Computed values

Compound	Space group	Case	Theory	Remark	Result	measured
ordered In₀.₄Al₀.₆Sb	#160	-	DFT (PBEsol)	-	theoretical smallest direct gap 0.550 eV	-
MgZnO2	P-6m2	at 1.5 GPa	WC	-	theoretical smallest direct gap 1.925 eV	MgZnO2 (alloy, P63mc): band gap = 4.5 eV (film)
MgNOSc	#123	-	DFT (PBEsol)	-	theoretical smallest direct gap 0.756 eV	-
InGa4P2As3	R3m	-1.2% biaxial strain in the (0001) plane	AM05	-	theoretical smallest direct gap 0.716 eV	-
CdHgZn2Se4	P-42m	-	DD-RSH-CAM	-	theoretical smallest direct gap 1.613 eV	-
HfMgO₃	#12	-	WC	-	theoretical smallest direct gap 3.254 eV	-
ordered GaSe₀.₅S₀.₅	#10	-	evGW@r2SCAN	-	theoretical smallest direct gap 2.895 eV	-
Br₃I₂InTl₄	#12	-	DD-RSH-CAM+SOC	-	theoretical smallest direct gap 2.639 eV	-
O₈Si₃Ti	#65	-	GW (G0W0 from r2SCAN)	-	theoretical smallest direct gap 4.174 eV	-
KSeO2F	P21/m	-	evGW0@r2SCAN	-	theoretical smallest direct gap 7.579 eV	-
ordered MgSe₀.₅Te₀.₅	#166	-1.6% biaxial strain in the (0001) plane	hybrid DFT (HSE06)	-	theoretical smallest direct gap 2.067 eV	-
ordered Cs₂Te₀.₅Se₀.₅	#123	-	DFT (PBEsol)	-	theoretical smallest direct gap 1.834 eV	-
Rb2AgRhF6	Fm-3m	on the lattice of Cs2AgRhF6	BLYP	-	theoretical smallest direct gap 1.165 eV	-
Bi₃InS₆	#160	+3% biaxial strain in the (0001) plane	HSE06+D3(BJ)	-	theoretical smallest direct gap 1.064 eV; energy relative to the unstrained cell 15.06 meV/atom; mean in-plane stress, positive in tension 3.289 GPa	-
CdGeIn₂O₆	#148	on the lattice of CdIn2SiO6	DFT (r2SCAN)	-	theoretical smallest direct gap 1.887 eV	-
zinc-blende CdS	F-43m	+1% biaxial strain in the (110) plane, other dimensions held	r2SCAN-L	-	theoretical smallest direct gap 1.252 eV	unstrained CdS (zincblende, F-43m): band gap = 2.53 eV (0 K, direct)
Ca₃MgO₄	#65	+1.6% uniaxial strain along [001], other dimensions held	BEEF-vdW	-	theoretical smallest direct gap 4.029 eV	-
Sc2PbTiO6	R3	+1.2% biaxial strain in the (0001) plane	SOGGA	-	theoretical smallest direct gap 2.624 eV	-
HgS₃Se₃Zn₅	#156	-	GW (G0W0 from r2SCAN)	-	theoretical smallest direct gap 1.888 eV	-
zinc-blende CdTe	F-43m	at 2 GPa	DFT (LDA)	-	theoretical smallest direct gap 0.763 eV	CdTe (zinc blende, F-43m) at ambient pressure: band gap = 1.5 eV
2H-S₂W	#194	+1% biaxial strain in the (0001) plane	vdW-DF3-opt1	-	theoretical smallest direct gap 1.673 eV	unstrained S2W (P63/mmc): smallest direct gap = 1.97 eV (spectroscopic ellipsometry)
ilmenite-type MgO₃Ti	-	-	AM05	-	theoretical smallest direct gap 3.652 eV	band gap = 3.7 eV (geikielite)
ordered Zr₀.₂₅Ti₀.₂₅Hf₀.₅O₂	#71	-	WC	-	theoretical smallest direct gap 2.621 eV	-
ordered AgBiSe₀.₅Te₁.₅	#12	-	mBEEF	doubtful: the gap is so narrow that the bands may be crossed or inverted	theoretical smallest direct gap 0.106 eV	-